CaF2-type cobalt disilicide, uniaxial strain ε = +3% along [111]
functional: LDA
volume: 12 Å³ per atom
measured: unstrained CoSi2 (Fm-3m): volume = 12.87 Å³/atom (diffraction)

HfTiSbP (space group No. 186)
functional: PBE
volume: 19 Å³ per atom

PdTe2 (space group P-3m1)
functional: WC
volume: 24 Å³ per atom
measured: volume = 23.90 Å³/atom (113 K, diffraction)

AsFeO3 (space group No. 160)
functional: SevenNet-0 (machine-learned potential)
volume: 14 Å³ per atom

IrRh2Sn (space group No. 139), uniaxial strain ε = +3.6% along [001]
functional: r2SCAN
volume: 15 Å³ per atom

γ''-iron mononitride
functional: PBE
volume: 9 Å³ per atom
measured: volume = 9.99 Å³/atom (diffraction)

GeSi4 (space group R3m)
functional: SevenNet-l3i5 (machine-learned potential)
volume: 21 Å³ per atom

alpha-quartz silicon dioxide, (0001) plane strained biaxially by +2%
functional: PBE
volume: 14 Å³ per atom
measured: unstrained SiO2 (P3221): volume = 12.56 Å³/atom (diffraction)

V4TlMn3O12 (space group No. 204)
functional: PBE+U
volume: 11 Å³ per atom

cubic perovskite KMgF3 (space group Pm-3m), -1% biaxial strain in the (110) plane
functional: RPBE
volume: 14 Å³ per atom
measured: unstrained KMgF3 (Pm-3m): volume = 12.67 Å³/atom (diffraction)

YGe2SbTe5 (space group No. 156), uniaxial strain ε = +0.8% along [0001]
functional: rev-vdW-DF2
volume: 30 Å³ per atom

CsCl-type CsF (space group Pm-3m)
functional: PBEsol
volume: 23 Å³ per atom
measured: CsF (Fm-3m): volume = 27.11 Å³/atom (diffraction)

ordered CdS0.5Se0.5 (space group No. 156), ordering with P3m1 symmetry, 33% of pairs unlike
functional: RPBE
volume: 29 Å³ per atom

In2GaAlP4 (space group No. 8)
functional: r2SCAN
volume: 23 Å³ per atom

Sb2Se2Te (space group No. 166), (0001) plane strained biaxially by +2%
functional: r2SCAN+rVV10
volume: 29 Å³ per atom
measured: unstrained Sb2Se2Te (R3m): volume = 28.79 Å³/atom (diffraction)

Ge2SbInS5 (space group No. 156)
functional: LDA
volume: 20 Å³ per atom